First-principles data

wurtzite-type AlN with Y substituting 16.7% of the cations in c-axis-oriented columns, relaxed lattice, Al$_{40}$Y$_8$N$_{48}$ simulation cell by DFT (PBEsol) (remark: not checked against measurements) -> cell parameter a 3.231 angstrom, unit-cell parameter c 5.059 angstrom
rutile TiO$_2$ with 1 Ti replaced by Al and 1 interstitial lithium in a supercell of 8 formula units, lowest-energy arrangement identified, zero stress, space group P1, ideal rutile cell setting with a ≤ b by r2SCAN+rVV10 (remark: not checked against measurements) -> lattice parameter along the a axis 4.559 angstrom, unit-cell dimension b 4.667 angstrom, c-axis length 2.925 angstrom, formula-unit volume 31.12 Å^3, maximum lattice angle deviation from 90° 0.5 deg
scandium-doped wurtzite AlN (27.1% of cation sites), σ = 0, single SQS configuration, Al$_{35}$Sc$_{13}$N$_{48}$ by DFT-LDA -> cell parameter a 3.211 angstrom, unit-cell parameter c 4.948 angstrom
Er-doped zinc-blende GaN (41.7% of cations replaced), σ = 0, single SQS configuration, Ga$_{28}$Er$_{20}$N$_{48}$ by r2SCAN+rVV10 (remark: not checked against measurements) -> cell parameter a 4.778 angstrom
rock-salt Al$_{0.75}$Sc$_{0.25}$N doped with 4.17 at.% Y (cation basis), σ = 0, single SQS configuration, Al$_{34}$Sc$_{12}$Y$_2$N$_{48}$ by DFT-LDA (remark: not checked against measurements) -> cell parameter a 4.181 angstrom
LaI (space group P63/mmc) by RPBE (remark: the structure isn't fully relaxed; without dispersion, so weakly bound layers or chains may lie too far apart) -> unit-cell edge length a 4.023 angstrom, c-axis length 9.897 angstrom [experimental value: a = 3.929, c = 9.712 Å (diffraction)]
Heusler ScNi$_2$In by RPBE -> unit-cell edge length a 6.349 angstrom
hexagonal aluminum nitride (AlN) (space group P6$_3$mc), WZ phase, constant pressure P = −2 GPa by RPBE -> unit-cell edge length a 3.157 angstrom, c-axis length 5.065 angstrom
hexagonal YCuAl (space group P$\bar{6}$2m) by r2SCAN meta-GGA -> unit-cell edge length a 7.027 angstrom, c-axis length 4.003 angstrom [experimental value: a = 7.046, c = 4.038 Å (hexagonal ZrNiAl type, 300 K, powder XRD)]
cation-deficient wurtzite AlN with 2.08% of cation sites vacant to compensate O on 6.25% of anion sites, (0001) thin film biaxially strained by +1%, Al$_{47}$N$_{45}$O$_3$ simulation cell by DFT-LDA (remark: not checked against measurements) -> cell parameter a 3.120 angstrom, unit-cell parameter c 4.901 angstrom
8-formula-unit SrTiO$_3$ perovskite supercell with 3 Hf substituted for Ti, single stress-free SQS cell, P1, axes a$_{pc}$ ≤ b$_{pc}$ ≤ c$_{pc}$ by DFT (PBEsol) (remark: not checked against measurements) -> lattice parameter along the a axis 3.961 angstrom, unit-cell dimension b 3.962 angstrom, c-axis length 3.973 angstrom, formula-unit volume 62.34 Å^3, average bond angle at the anions bridging octahedra 164.1 deg, maximum lattice angle deviation from 90° 0.1 deg
C11b Ti$_2$Pd by r2SCAN meta-GGA -> unit-cell edge length a 3.101 angstrom, c-axis length 9.939 angstrom [experimental value: a = 3.09, c = 10.04 Å (C11b)]
scandium-doped wurtzite AlN (41.7% of cation sites), (0001)-oriented film at 0% biaxial strain, single Al$_{28}$Sc$_{20}$N$_{48}$ special quasirandom structure by r2SCAN+rVV10 (remark: not checked against measurements) -> cell parameter a 3.308 angstrom, unit-cell parameter c 4.977 angstrom
polar orthorhombic (space group No. 29) Hf$_{0.5}$Zr$_{0.5}$O$_2$ co-substituted with Gd (6.25% of cation sites) and Si (3.12% of cation sites) plus compensating O-site vacancies (1.56% of O sites), σ = 0, single SQS configuration, Zr$_{15}$Hf$_{14}$Gd$_2$SiO$_{63}$ by DFT-LDA (remark: not checked against measurements) -> cell parameter a 5.202 angstrom, cell length b 5.017 angstrom, unit-cell parameter c 5.041 angstrom
layered hexagonal phase of GaN containing magnesium at 12.5% and silicon at 12.5% of the cation sites, constrained to stay flat, σ = 0, single SQS configuration, Ga$_{36}$Mg$_6$Si$_6$N$_{48}$ by r2SCAN+rVV10 (remark: not checked against measurements) -> cell parameter a 3.311 angstrom, unit-cell parameter c 4.553 angstrom
tetragonal Os$_2$Al$_3$ (space group I4/mmm) by RPBE -> unit-cell edge length a 3.1445 angstrom, c-axis length 14.334 angstrom [experimental value: a = 3.106, c = 14.184 Å]
polar orthorhombic (Pca21) Hf0.5Zr0.5O2 with Sc on 6.25% of the cation sites and compensating vacancies on 1.56% of the O sites, (111) film at 0% biaxial strain, one quasi-random Hf15Zr15Sc2O63 cell by DFT (PBEsol) (remark: not checked against measurements) -> cell parameter a 5.229 angstrom, cell length b 5.031 angstrom, unit-cell parameter c 5.075 angstrom
yttrium-doped wurtzite Al$_{0.67}$Sc$_{0.33}$N (16.7% of cation sites), (0001)-oriented film at -1% biaxial strain, single Al$_{24}$Sc$_{16}$Y$_8$N$_{48}$ special quasirandom structure by r2SCAN meta-GGA (remark: not checked against measurements) -> cell parameter a 3.370 angstrom, unit-cell parameter c 5.110 angstrom
4-formula-unit SrTiO$_3$ perovskite supercell with 1 Ba substituted for Sr, (001) film clamped to the lattice of SrRuO3, space group Pm, pseudocubic axes a ≤ b by DFT-LDA (remark: not checked against measurements; for one orientation of the dopants; its symmetry isn't settled) -> lattice parameter along the a axis 3.864 angstrom, unit-cell dimension b 3.864 angstrom, c-axis length 3.894 angstrom, formula-unit volume 58.14 Å^3, average bond angle at the anions bridging octahedra 177.0 deg
rutile-type TiO$_2$ with 1 Zn and 2 Ta substituted on the Ti sublattice per 8-formula-unit cell, stress-free Imm2 phase, lowest-energy configuration sampled, parent rutile axes ordered a ≤ b by DFT (PBEsol) (remark: not checked against measurements) -> lattice parameter along the a axis 4.651 angstrom, unit-cell dimension b 4.651 angstrom, c-axis length 2.983 angstrom, formula-unit volume 32.27 Å^3, maximum lattice angle deviation from 90° 0.3 deg
zinc blende Al0.83Sc0.17N with La on 8.33% of the cation sites, stress-free, one quasi-random Al36Sc8La4N48 cell by DFT-LDA (remark: not checked against measurements) -> cell parameter a 4.509 angstrom
anatase polymorph of TiO$_2$ with substitution of 1 Ti by Gd and 1 O by F in every 8 formula units, lowest-energy arrangement identified, unstressed, Cm, a ≤ b in the ideal anatase setting by DFT (PBEsol) (remark: not checked against measurements) -> lattice parameter along the a axis 3.773 angstrom, unit-cell dimension b 3.807 angstrom, c-axis length 10.096 angstrom, formula-unit volume 36.25 Å^3, maximum lattice angle deviation from 90° 0.9 deg
Ti-doped polar orthorhombic ZrO$_2$ (Pca2₁) with Ti on 6.25% of cation sites, (001)-oriented film at +2% biaxial strain, single Zr$_{30}$Ti$_2$O$_{64}$ special quasirandom structure by DFT (PBEsol) (remark: not checked against measurements) -> cell parameter a 5.354 angstrom, cell length b 5.131 angstrom, unit-cell parameter c 5.005 angstrom
MgO (space group Fm-3m) by DFT (PBEsol) -> unit-cell edge length a 4.211 angstrom [experimental value: a = 4.213 Å (bulk)]